Computed values

At the RPBE level, hcp cobalt shows a cell parameter a of 2.517 angstrom and a c-axis lattice parameter of 4.072 angstrom. Measurements on it find a = 2.5, c = 4.1 Å (hcp, 298 K). At the PBE level, Bi₂Mg₂Ca [P3̄m1, trigonal] shows a cell parameter a of 4.792 angstrom and a c-axis lattice parameter of 7.721 angstrom. Measurements on Bi2Mg2Ca (P-3m1) find a = 4.73, c = 7.68 Å (diffraction).